Computed values

TaNbAs2 (Imm2), -1% biaxial strain in the (001) plane; r²SCAN; longest Nb bond length in the first coordination shell 2.615 Å; (001) out-of-plane strain 1.050 %
rock salt YN; rev-vdW-DF2; volume 14.6 Å³ per atom [expt.: volume 14.50 Å³/atom (diffraction)]
Ni$_2$PCl (P$\bar{4}$m2), +3% biaxial strain in the (001) plane; MACE-MPA-0 (machine-learned potential); strain energy 6.782 meV per atom; mean biaxial stress (tension positive) 2.198 GPa
W$_2$Mo$_2$S$_7$Se (P3m1); vdW-DF-cx; computed smallest valence-to-conduction band gap at the same k-point 1.595 eV
YGaAl$_6$N$_8$ (C2/m); MACE-MPA-0 (machine-learned potential); Voigt–Reuss–Hill shear modulus 135.1 GPa; polycrystalline Young's modulus (Hill) 336.5 GPa; Poisson's ratio (Hill) 0.245; polycrystalline longitudinal elastic wave velocity v$_l$ 9.240 km s⁻¹; shear sound speed (polycrystalline) 5.371 km s⁻¹; Debye temperature Θ$_D$ from the average sound velocity 835.2 K
GaInN$_2$ (R$\bar{3}$m); GGA-PBEsol (remark: without LO-TO splitting); maximum zone-center phonon frequency (no LO-TO splitting) 562 cm^-1
Pb2TiMoO6 (Fm-3m); r²SCAN (remark: doubtful: it includes the strain energy of another functional's geometry); E$_{form}$ -2.14 eV/atom
SnGeO$_2$ (P2$_1$/m); SCAN (remark: doubtful); m$_e$* 0.52 m_0
CdFeTe$_2$ (P$\bar{4}$m2), +3% biaxial strain in the (001) plane, other dimensions held; GGA-PBE; largest local magnetic moment (spin contribution) 3.113 μ_B; mean biaxial stress (tension positive) 2.254 GPa
fcc Al; vdW-DF-C09; DOS near E$_F$ (about ±0.2 eV) 0.389 states/eV per atom; Fermi velocity averaged over the Fermi surface 15.04 10⁵ m/s; Voigt–Reuss–Hill shear modulus 33.25 GPa; polycrystalline Young's modulus (Hill) 87.47 GPa; single-crystal elastic constant C11 115.7 GPa; single-crystal elastic constant C12 60.65 GPa [expt.: shear modulus 25.5 GPa (polycrystal, 293 K), Young's modulus 70 GPa (bulk), C11 108 GPa (fcc), C12 61 GPa (fcc, single crystal)]
CaF$_2$ (P4/mmm); SCAN (remark: doubtful: it includes the strain energy of another functional's geometry); E − E(Pnma) 210.7 meV per atom
Mg$_4$Zn$_3$O$_7$ (R3m); GGA-PBE; volume 9.8 Å³ per atom
In$_2$AsSb (R$\bar{3}$m); GGA-PBE; cell parameter a 4.124 Å; c lattice constant 21.51 Å; crystal density 6.704 g/cm³; average distance from each atom to its closest neighbor 2.927 Å; distance from indium to the closest atom in its first coordination shell 2.871 Å; longest In bond length in the first coordination shell 3.098 Å
TiCo$_2$Al (P4/mmm); PBE+D2; total magnetic moment per atom 0.21 μ_B/atom [expt.: TiCo2Al (Heusler): saturation moment per atom 0.185 μB]
PdNi6CuIn4 (Pmm2); PET-OMat-S (machine-learned potential); volume 16.4 Å³ per atom
GePtS$_2$Se$_2$ (P2/m), on the lattice of HfPtS2Se2; HSEsol; computed smallest valence-to-conduction band gap at the same k-point 1.001 eV